formula & symmetry & case & theory & remark & result & expt. \\
\hline
α-LiBi & - & - & PBEsol & - & bulk modulus 39 GPa & - \\
beta-Co & - & (110) face, 12.2-Å-thick slab & PBEsol & doubtful: it includes the strain energy of another functional's geometry & surface energy 3.4 J/m² & Co (Fm-3m): mean surface energy 2.282 J/m² (high temperature, near melting point) \\
TiNb2N3 & Cmcm & Hf substituting for Nb (site 1 of 2), 25% Hf & r²SCAN+SOC & - & density of states within about 0.4 eV of the Fermi level 0.401 states/eV per atom & - \\
Al12P10SbAs & Amm2 & - & PBE & - & volume 22 Å³ per atom & - \\
WTiO4 & I-4m2 & (100) face, 5.8-Å-thick slab & LDA & - & density of states within about 0.2 eV of the Fermi level 0.394 states/eV per atom & - \\
hexagonal LiO & P63/mmc & - & r2SCAN & - & calculated band gap 2.7 eV & optical gap 3.0 eV (powder, 295 K, UV/Vis diffuse reflectance) \\
ordered SnSe0.25S1.75 & P3m1 & - & PBE+D3(BJ) & - & calculated smallest direct gap 1.325 eV & - \\
TaSTe & P-6m2 & - & PBE+SOC & doubtful & density of states within about 0.4 eV of the Fermi level 0.753 states/eV per atom & - \\